Calculated properties

crystal & symmetry & case & method & remark & result & experimental value \\
\hline
tetragonal Ti$_{2}$PtRhCu$_{2}$Al$_{2}$ & P$\bar{4}$m2, No. 115 & - & WC & - & calculated energy band gap 0.00 eV & - \\
hexagonal FrInTe$_{2}$ & P6$_{3}$/mmc, No. 194 & - & r2SCAN meta-GGA & - & calculated direct gap E$_{g}$,dir 0.929 eV & - \\
Rb2SnH6 & P-3m1 & - & HSE06 hybrid DFT & - & wavenumber of the lowest-lying optical phonon at the Brillouin zone centre (negative if imaginary) 64.80 cm-1 & - \\
trigonal Li$_{2}$TiN$_{2}$ & P$\bar{3}$m1, No. 164 & +2.4% uniaxial strain along [1-100], other dimensions held & DFT (PBEsol) & doubtful: two programs disagree under PBEsol & static dielectric constant κ 303.6 & - \\
rhombohedral HfNb$_{2}$MoO$_{6}$ & R3, No. 146 & on the lattice of HfV2MoO6 & DFT (PBEsol) & doubtful: the cells may be in different spin or electronic states, so their differences needn't come from the stated change & wavenumber of the lowest-lying optical phonon at the Brillouin zone centre (negative if imaginary) -192.3 cm-1 & - \\
orthorhombic Cu$_{2}$GeSe$_{3}$ & Imm2, No. 44 & on the lattice of Cu2GeS3 & WC & - & D(E) averaged from about 0.2 eV below to about 0.2 eV above E$_{F}$ 0.094 states/eV per atom & - \\
orthorhombic Ba$_{2}$Ir$_{2}$Zn & Immm, No. 71 & - & HSE06 hybrid DFT & doubtful: it includes the strain energy of another functional's geometry & enthalpy of formation -0.18 eV/atom & - \\
orthorhombic PtAu$_{5}$ & Cmmm, No. 65 & -3.6% biaxial strain in the (100) plane, other dimensions held & r2SCAN+SOC & - & D(E) averaged from about 0.2 eV below to about 0.2 eV above E$_{F}$ 0.283 states/eV per atom; E$_{strained}$ − E$_{unstrained}$ 58.96 meV/atom; ⟨σ$_{∥}$⟩ (tension positive) -17.34 GPa & - \\
monoclinic CsK$_{2}$TlCl$_{4}$ & P2/m, No. 10 & +1.6% biaxial strain in the (001) plane & r2SCAN+SOC & - & atomic volume 34.8 A^3/atom & - \\
antifluorite Li2S & Fm-3m & - & mBEEF & - & atomic volume 14.8 A^3/atom & volume = 15.62 Å³/atom (diffraction) \\
orthorhombic ordered Mg$_{0.5}$Hg$_{0.5}$ThN$_{2}$ & Pmm2, No. 25 & - & HSE06 hybrid DFT & - & atomic volume 16.3 A^3/atom & - \\
orthorhombic Mg$_{2}$CdTi$_{3}$Ru$_{3}$Ir$_{3}$ & Imm2, No. 44 & - & SCAN+rVV10 & - & enthalpy of formation -0.59 eV/atom & - \\
rhombohedral ordered Na$_{0.5}$K$_{0.5}$H & R3m, No. 160 & - & DFT (PBEsol) & - & wavenumber of the lowest-lying optical phonon at the Brillouin zone centre (negative if imaginary) 66.79 cm-1; orientationally averaged electronic relative permittivity ε$_{r}$,∞ 3.088; isotropically averaged refractive index n(λ → ∞) 1.757; birefringence Δn (n$_{e}$ − n$_{o}$) -0.018 & - \\
rhombohedral NaDyS$_{2}$ & R$\bar{3}$m, No. 166 & - & MACE-MPA-0 (machine-learned potential) & without LO-TO splitting & highest Γ-point phonon frequency 262 cm-1 & - \\
trigonal In$_{2}$PBi & P3m1, No. 156 & - & PBEsol+D3 & doubtful: it includes the strain energy of another functional's geometry & enthalpy of formation 0.01 eV/atom & - \\
rhombohedral Mn$_{3}$HgS$_{2}$Se$_{2}$ & R3m, No. 160 & - & HSE06 hybrid DFT & not the ground state & calculated energy band gap 0.81 eV & - \\